Calculated properties

Crystal  Space group  System  Method  Remark  Result  experiment
V₄ZnC₂As  P6̄m2, No. 187  ε_[112̄0] = +0.75%, uniaxial  PET-MAD-S 1.6 (machine-learned potential)  -  volume 11.8 Å³ per atom  -
Mn₅SeTe₄  I4̄m2, No. 119  FM state  LDA  doubtful: it includes the strain energy of another functional's geometry  formation energy 0.41 eV per atom  -
Nb₄Ru₄CN₃  Amm2, No. 38  -  r2SCAN+rVV10  -  density of states within about 0.4 eV of the Fermi level 0.589 states/eV per atom; energy relative to the I4mm order -4.563 meV/atom  -
Mg₃Ag₂P₂S  P4/mmm, No. 123  4 GPa  PBEsol  -  volume 16.8 Å³ per atom  -
O  Cmme, No. 67  -  r2SCAN+D3(BJ)  -  density 2.255 g/cm³; lattice constant a 2.999 Å  O (solid): density = 1.568 g/cm³ (0 K)
SrHg₂P₂  P3̄m1, No. 164  -  PET-MAD-S 1.6 (machine-learned potential)  -  bulk modulus 54 GPa  -
MgAl₂O₄  R3m, No. 160  ε_[112̄0] = -3.6%, uniaxial  PBEsol  -  volume 9.3 Å³ per atom  unstrained MgAl2O4 (Fd-3m): volume = 9.42 Å³/atom (diffraction)
C₁₆H₁₀ZnN₄O₂  P1̄, No. 2  -  HSE06+D3(BJ)  -  volume 9.9 Å³ per atom  -
HfTa  Pm3̄m, No. 221  (001)-plane biaxial strain: -2.25%  HSE06  without LO-TO splitting  highest zone-center phonon frequency 134 cm⁻¹  -
TiCo3B2  P6/mmm  -  PBEsol+SOC  -  density of states within about 0.2 eV of the Fermi level 0.612 states/eV per atom; largest spin moment on one atom 0.055 μB; largest orbital moment on one atom, in size 0.000 μB  -
CsCl-type LaSb  -  -  PBEsol  -  formation energy -1.02 eV per atom  LaSb (Fm-3m): formation enthalpy = -261.1 kJ/mol, or -1.353 eV/atom (300 K, direct-reaction isoperibol calorimetry)
Al4NP2As  P3m1  -  MACE-MPA-0 (machine-learned potential)  -  formation energy -0.58 eV per atom  -